compound  space group  case  theory  remark  volume per atom [Å3/atom]  experiment
trigonal P2 Sr1 Zn2  P-3m1  under an applied pressure of 12 GPa  PBEsol  -  17.5  -
La3Bi6SbAs2  C2/m  -1% biaxial strain in the (010) plane  r2SCAN  -  28.8  -
tetragonal B1 Cu1 In1 Rh2  P4/mmm  -  r2SCAN  -  13.5  -
CrB-type YSi  Cmcm  -  PBEsol  -  21.1  -
orthorhombic Cl5 Cs1 Mg1 Rb2  Immm  -  PBEsol  -  30.9  -
rhombohedral Cs1 F6 Nb1  R-3m  -  PET-MAD-S 1.6 (machine-learned potential)  -  19.0  Cs1 F6 Nb1 (R-3): volume = 18.22 Å³/atom (diffraction)
chalcopyrite AgAlS<sub>2</sub>  -  (001) biaxial strain, ε = -1.2%  PET-OMAD-S (machine-learned potential)  -  20.6  unstrained AgAlS2 (I-42d): volume = 20.80 Å³/atom (diffraction)
cubic Ba2 Lu1 O6 P1  Fm-3m  -  SevenNet-l3i5+D3(BJ) (machine-learned potential)  -  12.8  -
tetragonal As1 Nb1  I4<sub>1</sub>md  -  HISS  -  17.1  volume = 17.39 Å³/atom (diffraction)
orthorhombic Ge1 P2 Zn1  Pna2<sub>1</sub>  -  r2SCAN  -  19.9  Ge1 P2 Zn1 (I-42d): volume = 20.05 Å³/atom (diffraction)
cubic Ga1 Lu1 Ni4  F-43m  -  PET-OMat-S (machine-learned potential)  -  13.4  -
AuAgCu2  I4/mmm  -  PET-MAD-S 1.6 (machine-learned potential)  -  14.5  -
BaN2  I4/mmm  -  HSE12  -  18.3  BaN2 (C2/c): volume = 18.39 Å³/atom (295 K, diffraction)
orthorhombic Hf2 Pd1 W1  Cmmm  -  r2SCAN  -  18.1  -
Na3AlAs2  Ibam  -  PET-OMAD-S+D3(BJ) (machine-learned potential)  doubtful: it relaxed to a cell whose proportions differ from the given one's by over 8%  21.7  -
trigonal Ag2 Se2 Sr1  P-3m1  -  MS1  -  24.9  -
rhombohedral Mo1 Rh1  R-3m  -  PBEsol  -  14.4  -
CdHgSeTe  Pm  -  r2SCAN  -  32.2  -
rhombohedral As3 Bi1 S2 Te4  R3m  -  r2SCAN+D3(BJ)  -  26.5  -
IrNiCu  I4mm  -  HSE06  -  12.3  -
monoclinic I1 La1 N2 Zr1  P2<sub>1</sub>/m  under an applied pressure of 2 GPa  PBEsol  -  21.8  -
Sc3Mn2Zn  P4/mmm  -  MACE-MPA-0 (machine-learned potential)  -  18.2  -
NaLuAs2O6  R3  -  r2SCAN+D3(BJ)-ATM  -  13.2  -
rhombohedral Be1 S3 Te2 Zn4  R3m  -  HSE06  -  22.3  -
trigonal F6 Hf1 Na2  P-31m  -  PBEsol  -  14.0  -
Au10ZnAg  C2/m  -  PET-MAD-S 1.6 (machine-learned potential)  -  17.4  -
HfTi5In2  Cmmm  -  r2SCAN  -  18.7  -
TiO<sub>2</sub>(B)  -  +0.5% [001] uniaxial strain  LDA  -  11.6  unstrained TiO2 (P42/mnm): volume = 10.41 Å³/atom (diffraction)
monoclinic Ta2 Ti1 W3  P2/m  -  EAM (force field)  -  16.8  -
tetragonal Pd1 Pt1 Si4  P4/mmm  -  AM05  -  15.8  -
orthorhombic Ca1 Ru1 Zn1  Imma  -  r2SCAN  -  18.0  -
tetragonal Br2 Cs2 O1 Rb2  I4/mmm  -  r2SCAN  -  41.1  -